DFT (PBEsol) run on Ba6NiCu (P-31c) finished: electronic DOS in a window of about ±0.4 eV centered on the Fermi energy = 0.954 states/eV per atom, VRH shear modulus G = 8.10 GPa, E_VRH = 20.11 GPa, elastic constant C11 = 23.76 GPa, elastic constant C12 = 7.66 GPa, elastic constant C13 = 6.59 GPa
r2SCAN+rVV10 run on Ge2SSe (#14) finished: formation energy = -0.27 eV per atom
r2SCAN+SOC run on HfIrSn (F-43m), (110) surface, 6.7 Å film finished: calculated band-gap energy = 0.00 eV
r2SCAN meta-GGA run on PdPb2Cl6(001) slab (#14), 8.1 Å slab finished: E_vac − E_VBM = 6.82 eV
PBEsol+DMFT run on awaruite (FeNi3), Ti at the Fe position (Ti_{Fe}), with 11.1% titanium finished: max. long-lived d moment (PM state) = 2.570 μB, maximum short-time (τ = 0) d-shell moment = 2.776 μB
HSE06 hybrid DFT run on Na2AgAuTe2 (P-6m2), (11-20) surface, 9.3 Å film finished: calculated smallest valence-to-conduction band gap at the same k-point = 2.833 eV
r2SCAN+D3(BJ)-ATM+SOC run on SnTaHfSe6 (#8), nanosheet, 2 monolayers finished: electronic DOS in a window of about ±0.2 eV centered on the Fermi energy = 0.236 states/eV per atom
r2SCAN meta-GGA run on HfZr2NbN4 (R-3m), (11-20) surface, 8.0 Å film finished: calculated band-gap energy = 0.00 eV
r2SCAN meta-GGA run on Ga4P2AsSb (#115) finished: unit-cell parameter a = 4.011 Å, cell length c = 11.36 Å
MACE-MPA-0 (machine-learned potential) run on GaIn3ScN5 (#44) finished: volume per atom = 14.9 Å3/atom
rVV10 run on Sn5O6 (#14), N at the O position (N_{O}) (site 3 of 3), with 4.17% nitrogen finished: calculated widest DOS gap near the Fermi level EF = 1.373 eV, calculated E_gap (HOMO-LUMO) = 0.000 eV
r2SCAN meta-GGA run on Bi5TiLa3 (#193) finished: volume per atom = 30.1 Å3/atom [expt.: volume = 29.26 Å³/atom (293 K, diffraction)]